FeMo4 in I4/m, no. 87; MACE-MPA-0 (machine-learned potential); elastic constant C44 82.96 GPa; νH 0.336; aggregate compressional wave velocity VP 6.025 km/s; aggregate shear-wave velocity VS 2.996 km/s; Debye temperature (elastic) 405.5 K
In2AgAsS2 in I-4m2, no. 119; r²SCAN; volume 25.9 Å3/atom
C2H4N2S2 in P21/c, no. 14, at a pressure of 2 GPa; rVV10; theoretical minimum direct band gap 2.090 eV
C4H12CuN2O4 in P21/c; HSE06+D3; a 5.366 Å; lattice parameter b 10.19 Å; mass density 1.879 g cm⁻³; average nearest-neighbor distance 1.148 Å; lattice angle β of the conventional cell 106.0 °; shortest Cu–X distance (X in the first shell) 1.975 Å [experiment: a = 5.452, b = 10.22, c = 7.518 Å (single crystal, 295 K, single-crystal X-ray diffraction, on the paper's own axes)]
Ti8AgAuIn6 in I4/mmm; r²SCAN; volume 18.4 Å3/atom
Ti3Co2NiSi3 in Cm, +1.5% biaxial strain in the (001) plane, other dimensions held; r²SCAN; average nearest-neighbor distance 2.386 Å; shortest Co–X distance (X in the first shell) 2.339 Å; longest Co–neighbour distance in the first coordination sphere 2.601 Å
LaMnTiSi2 in I-4m2; MS-PBEl (remark: doubtful); net magnetization 0.34 μB/atom
CN in Pnnm, no. 58; MS-PBEl; theoretical bandgap energy 4.35 eV
ZrTaSn2S8 in P2/m, +2.4% biaxial strain in the (100) plane; r2SCAN+D3(BJ); volume 23.1 Å3/atom
NiCoIrSi6 in Imm2, no. 44; MACE-MPA-0 (machine-learned potential); lowest q = 0 optical phonon frequency ν_opt (minus sign if imaginary) 93.46 cm⁻¹
VNbTiRu3 in P4mm; MACE-MPA-0 (machine-learned potential); ΔEf -0.42 eV per atom
AlPt in P63/mmc, no. 194; LAK; volume 16.9 Å3/atom
KLaBaS3 in Cmcm, no. 63, constrained to the BaLaAgS3 lattice; PBEsol; Debye temperature (elastic) 225.2 K
AlGaTa2O8 in Cm; HSE06; avg. NN distance at the Al site (6 neighbors) 1.931 Å
Ca2AsI in P3m1, no. 156; PBEsol; static k value 9.6
CdMg2As2O8 in P-1, no. 2; AM05; me* 0.38 m_e